DFT results

ilmenite TiNiO₃ by GGA-PBEsol (remark: not the ground state; without LO-TO splitting) → top zone-centre optical mode 659 cm⁻¹; vs experiment: highest zone-centre phonon 705 cm⁻¹ (powder, Raman spectroscopy)